Simulation summary

SevenNet-0 (machine-learned potential) gives orthorhombic RbNaTa2O6 (Amm2) a volume of 13.1 Å³ per atom. vdW-DF2 predicts that rhombohedral ZnCN2 (R-3m) has a volume of 11.7 Å³ per atom. In experiments on ZnCN2 (I-42d), the volume is 13.16 Å³/atom (293 K, diffraction). r²SCAN+rVV10 predicts that trigonal W2NbSe4Te2 (P3m1) has a volume of 23.3 Å³ per atom. PBEsol gives rhombohedral BaSrSbCl (R3m) a volume of 35.7 Å³ per atom. HSE06 gives tetragonal Na2TlPS4 (I-42m) a volume of 25.3 Å³ per atom. MACE-MPA-0 (machine-learned potential) predicts that rhombohedral MgCd5Se6 (R3) has a volume of 29.7 Å³ per atom. PET-OMat-S (machine-learned potential) gives Hf4PbC2As (P-6m2) a volume of 17.0 Å³ per atom. PBEsol gives tetragonal InGa2 (I4/mmm) (+2% isotropic strain within the (001) plane) (remark: doubtful: the k-mesh, or the interpolation on it, may be too coarse) a volume of 20.9 Å³ per atom. PBEsol gives orthorhombic Hf2TiCrN4 (Pmm2) (-0.8% isotropic strain within the (100) plane) a volume of 10.2 Å³ per atom. PBEsol predicts that cubic SrPtPb (P2_13) (-1.5% isotropic strain within the (001) plane) has a volume of 29.0 Å³ per atom. r²SCAN+D3(BJ) predicts that orthorhombic CSe2 (Cmce) (external pressure of 3 GPa) has a volume of 23.3 Å³ per atom. r2SCAN gives K3AlF6 (I4/mmm) a volume of 16.6 Å³ per atom. PBEsol predicts that cubic ZrNb3N4 (Pm-3m) has a volume of 10.8 Å³ per atom. r2SCAN predicts that tetragonal CaScSb2 (I4/mmm) has a volume of 28.5 Å³ per atom. PET-OMat-S+D3(BJ) (machine-learned potential) gives orthorhombic C2H2N2O (Pnma) (remark: doubtful: it relaxed to a cell whose proportions differ from the given one's by over 8%) a volume of 11.3 Å³ per atom. PET-MAD-S 1.6 (machine-learned potential) gives Cu3PTe4 (I-42m) a volume of 25.6 Å³ per atom. MACE-MPA-0 (machine-learned potential) predicts that Cr2Ni2AgAu3 (Fmmm) has a volume of 15.5 Å³ per atom. PET-MAD-S 1.6 (machine-learned potential) predicts that tetragonal Ta4Rh (I4/m) (+1.5% isotropic strain within the (001) plane) has a volume of 17.3 Å³ per atom. r2SCAN gives monoclinic HgCd5Se3Te3 (Pm) a volume of 32.1 Å³ per atom. PBEsol gives tetragonal Mg4GaIn5 (P4/mmm) a volume of 22.3 Å³ per atom. rVV10 predicts that monoclinic C2H4As4 (Cc) has a volume of 16.0 Å³ per atom. MACE-MPA-0 (machine-learned potential) predicts that triclinic W6Mo3Cr3C7N5 (P1) (-0.5% isotropic strain within the (001) plane) has a volume of 9.8 Å³ per atom. SevenNet-l3i5 (machine-learned potential) gives rhombohedral CaBi2SnO6 (R3) a volume of 15.3 Å³ per atom. PBEsol gives rhombohedral Ta3WC3 (R3m) a volume of 11.9 Å³ per atom. HSE06 gives orthorhombic Pt6Ag2Zn (Fmmm) (+1.2% isotropic strain within the (001) plane) a volume of 15.6 Å³ per atom. r²SCAN+rVV10 gives orthorhombic PdAu5Ni4 (Cmmm) a volume of 14.3 Å³ per atom. r2SCAN gives orthorhombic Rh5Al3 (Cmmm) (+1% isotropic strain within the (010) plane) a volume of 13.7 Å³ per atom. PBEsol gives tetragonal Ag3AuIn8 (I4_122) a volume of 21.8 Å³ per atom. rVV10 gives triclinic C9H7P3 (P-1) a volume of 13.0 Å³ per atom. PET-OMat-S (machine-learned potential) predicts that monoclinic In3S4 (C2/m) has a volume of 23.6 Å³ per atom. When In3S4 (Fd-3m) is measured, the volume is 22.02 Å³/atom (diffraction). PBEsol gives monoclinic TaW3C2N2 (Cm) (+1.6% uniaxial deformation along [001]) a volume of 10.4 Å³ per atom. EAM (force field) gives Pd3Ag2 (P4/mmm) (-1% biaxial strain in the (001) plane) a volume of 15.4 Å³ per atom.